DFT results

chromium chloride CrCl₃ (space group R-3c) | DFT-r2SCAN | volume: 20.6 Å³ per atom; vs measured: CrCl3 (P3212): volume = 22.60 Å³/atom (diffraction)
sodium gadolinium copper fluoride NaGdCu₂F₈ (space group I422) | DFT-r2SCAN (remark: the magnetic order is undecided) | magnetic moment: 0.42 μB per atom
zinc-blende GaSb (space group F-43m) | DFT-PBE | magnetic moment: 0.00 μB per atom
rhodium palladium hydride RhPdH₃ (space group R3m) | DFT-PBEsol | calculated band gap: 0.00 eV
BiSbTe₃ (space group R3m) | rev-vdW-DF2 | magnetic moment: 0.00 μB per atom
cerium cobalt silicide CeCoSi (space group P4/nmm), spin-unpolarized | DFT-r2SCAN | density: 7.08 g/cm³ | cohesive energy: 5.01 eV/atom | states at Fermi level: 2.41 per eV per atom
radium praseodymium tungsten oxide Ra₉Pr₄W₁₁O₄₈ (space group P1) | DFT-r2SCAN (remark: 4f moments left out) | magnetic moment: 0.00 μB per atom
Zr3GeO8 (space group I-42m) | DFT-PBE | volume: 11.2 Å³ per atom; vs measured: volume = 10.91 Å³/atom (diffraction)
AsO₂Cl₃ (space group P-1) | r2SCAN+D4 | formation energy: -0.60 eV per atom
scheelite SrWO4 (space group I41/a) | DFT-PBE | calculated band gap: 4.45 eV
Rb2NdScSe4 (space group R-3m) | r2SCAN+rVV10 | volume: 29.8 Å³ per atom
intermetallic Fe₃Pt (space group R-3m) | DFT-r2SCAN | energy above competing phases: 60 meV/atom